DFT results

| Compound | Symmetry | Case | Functional | Remark | Result | expt. |
|---|---|---|---|---|---|---|
| Mg2S3Se3Zn4 | P3m1 | Ga atom occupying a Zn lattice site (site 2 of 4), substitution level 1/12 | mBJ | - | total spin magnetic moment of the cell 1 μ_B; maximum local spin moment 0.345 μ_B | - |
| zinc-blende GeSi | - | - | DFT-HSE06 | - | calculated largest eigenvalue gap in the neighborhood of the Fermi level 1.268 eV; calculated energy separation between the highest filled and lowest empty states 1.268 eV | Si0.5Ge0.5 (alloy, amorphous): optical gap = 1.43 eV (film, hydrogenated a-Si,Ge:H, about 50 at.% Ge, magnetron sputtered, Tauc plot) |
| demicheleite-(I) (BiSI) | Pnma | (010) surface, 8.3 Å film | DFT-PBEsol | - | valence band maximum below the vacuum level 6.03 eV | BiSI (Pnma): ionisation energy = 6.1 eV (approximate; BiOI contamination observed on sample surface) |
| CoCu | P6_3/mmc | (10-10) face, d_slab = 8.5 Å | DFT-PBEsol | - | WF 4.90 eV | - |
| Co2Pd | P-3m1 | (10-10) face, d_slab = 9.1 Å | MACE-MPA-0 (machine-learned potential) | - | specific surface energy 1.85 J/m2 | - |
| C2HfSi | R3m | neutral Si vacancy defect, supercell of 28 atoms | DFT-PBEsol | doubtful: the moment doesn't fit the electron count, so bands are partly filled on this k-mesh | total spin magnetic moment of the cell 0.628 μ_B; maximum local spin moment 0.083 μ_B | - |
| S2ScTl | P6_3/mmc | (11-20) face, d_slab = 3.7 Å | DFT-PBEsol | - | valence band maximum below the vacuum level 5.77 eV | - |
| willemite-II silicon nitride | - | C atom occupying a N lattice site, substitution level 1/16 | DFT-PBEsol | - | maximum local spin moment 0.338 μ_B | - |
| cubic perovskite potassium magnesium fluoride | - | Zn atom occupying a Mg lattice site, substitution level 1/7 | DFT-PBEsol | - | substitution energy E_sub 3.80 eV | - |
| GaMgO4Sc | R3m | (11-20) face, d_slab = 8.2 Å | DFT-PBE | - | electron affinity 2.39 eV | - |
| BiLa2O2 | I4/mmm | (1 0 1) face, d_slab = 3.9 Å | DFT-PBEsol | - | WF 3.12 eV | - |
| GeMoSi | I4mm | Re atom occupying a Mo lattice site, substitution level 1/9 | DFT-PBEsol | - | unit-cell parameter a 3.242 Å; cell parameter along the c axis 8.014 Å; average distance from the dopant site to its 10 nearest neighbors 2.656 Å; volume change per atom -0.188 % | - |
| α-tin monoxide | - | two-dimensional (2D) nanosheet, thickness 1 layer | vdW-DF-cx | - | electron affinity 2.18 eV | SnO (P4/nmm): electron affinity = 3.8 eV (printed film about 4 nm thick, UPS) |
| chalcopyrite-type zinc tin phosphide | - | (1 1 0) face, d_slab = 4.0 Å | DFT-PBE | - | valence band maximum below the vacuum level 5.33 eV | ZnSnP2 (I-42d): ionisation energy = 5.2 eV |
| tetragonal tungsten disilicide | - | - | rev-vdW-DF2 | doubtful: it includes the strain energy of another functional's geometry | E_f -0.22 eV atom⁻¹ | formation enthalpy = -22.168 kcal/mol (298 K) |
| CdI2-type hafnium diselenide | - | P atom occupying a Se lattice site, substitution level 1/18 | PET-OMAD-S (machine-learned potential) | doubtful: it includes the strain energy of another functional's geometry | substitution energy E_sub 1.76 eV | - |
| Co2Ir | P-3m1 | - | DFT-PBE | without LO-TO splitting | highest-frequency Γ mode without LO–TO splitting 281 1/cm | - |
| La8O8SSe2Te | C2/m | - | DFT-PBEsol | doubtful | electron effective mass m* 0.86 mₑ | - |
| GeSb2Se2Te2 | R3m | - | PBE+rVV10L | doubtful: it includes the strain energy of another functional's geometry | E_f -0.17 eV atom⁻¹ | - |
| Al2Ga3N2P3 | Cm | neutral Ga antisite on the Al site (next to 1 N), 30 atoms per supercell, pure elements as reference | rSCAN | doubtful: it includes the strain energy of another functional's geometry | defect formation enthalpy ΔHf 0.87 eV | - |
| CSnTeZn | R3m | (11-20) face, d_slab = 5.6 Å | PET-MAD-S 1.6 (machine-learned potential) | - | specific surface energy -0.41 J/m2 | - |
| GeSi2N4 | I-42d | - | PET-MAD-S 1.6 (machine-learned potential) | - | average volume per atom 10.1 Å3/atom | - |
| AlAs2B2P | P3m1 | neutral Al vacancy defect (site 2 of 2), 48 atoms per supercell, pure elements as reference | DFT-PBE | doubtful: it includes the strain energy of another functional's geometry | defect formation enthalpy ΔHf -0.89 eV | - |
| tantalum diselenide (TaSe2) | - | neutral Se vacancy defect in a sheet, supercell of 36 atoms | DFT-r2SCAN | doubtful | WF 4.84 eV | - |